Computed values

Compound  Symmetry  Case  experiment  Functional  Result
Zr$_6$CN  P$\bar{3}$1c  -  -  r2SCAN  volume-normalized absorption cross section of a small nanosphere in water (400–700 nm) 17 μm²/μm³; volume-normalized absorption cross section of a small nanosphere in water (700–1350 nm) 5.7 μm²/μm³
AgGaSnSe4  I-4  -  AgGaSnSe4 (tetragonal): band gap = 1.7 eV  r2SCAN+rVV10  theoretical smallest direct gap 1.21 eV; theoretical band gap including spin-orbit coupling 1.11 eV
Zn2Ta2O7  C2/c  -  -  r2SCAN  average electron effective mass 1.90 m0
Hg$_3$SeS$_2$  Cc  -  -  r2SCAN+rVV10  B/G ratio 4.58; speed of sound (longitudinal) 3.13 km/s; transverse elastic wave velocity v$_t$ 1.29 km/s; average sound speed v$_{avg}$ 1.46 km/s; Θ$_D$ 145 K; lower limit of lattice thermal conductivity 0.36 W/(m·K)
tetragonal La$_2$CoO$_4$  I4/mmm  -  -  r2SCAN+U  average electron effective mass 0.58 m0
ZrIr$_4$Ga$_3$  P4/mmm  193Ir Mössbauer spectroscopy  -  r2SCAN  Ir IS vs. Ir metal -0.47 mm/s
RbSm$_2$CuSe$_4$  Cmcm  -  volume = 27.01 Å³/atom (diffraction)  r2SCAN+rVV10  V/N 26.9 Å^3/atom
Y$_3$Ga$_5$ZrO$_{14}$  P321  -  -  r2SCAN  electric field gradient V$_{zz}$ at Y 6.90 ×10²¹ V/m²; Y quadrupolar asymmetry parameter η$_Q$ 0.86; electric field gradient V$_{zz}$ at Zr -7.29 ×10²¹ V/m²; Zr quadrupolar asymmetry parameter η$_Q$ 0.00; absolute value of eQV_zz/h at the zirconium nucleus 31.0 MHz; highest-frequency Zr NQR line 9.31 MHz
ZnInGa$_4$  C2/m  -  -  r2SCAN  hyperbolic bandwidth 0.00 eV; avg. Im ε$_{inter}$ for λ from 800 to 2500 nm 104
CaEu(OH)$_2$I$_2$  Cm  -  -  HSE06  theoretical smallest direct gap 2.91 eV; theoretical band gap including spin-orbit coupling 2.57 eV
HfTi$_4$Ru  C2/m  -  -  r2SCAN  avg. Im ε$_{inter}$ for λ from 800 to 2500 nm 38
KBaUS$_4$  I4mm  -  -  HSE06  theoretical VBM–CBM gap 2.12 eV
MnP-type molybdenum monoarsenide  -  -  -  r2SCAN  stiffness matrix element C$_{44}$ 63.7 GPa; stiffness matrix element C$_{55}$ 126 GPa; stiffness matrix element C$_{66}$ 123 GPa
Ag3Ga2Al2  C2/m  -  -  r2SCAN  V/N 17.9 Å^3/atom
La2NiIrGe4  Amm2  -  -  r2SCAN  ⟨q$_{Bader}$⟩(La) 1.55 e; ⟨q$_{Bader}$⟩(Ni) -0.47 e; ⟨q$_{Bader}$⟩(Ir) -1.26 e; ⟨q$_{Bader}$⟩(Ge) -0.34 e
NaHS$_4$  P$\bar{1}$  -  -  r2SCAN+rVV10  average electron effective mass 4.00 m0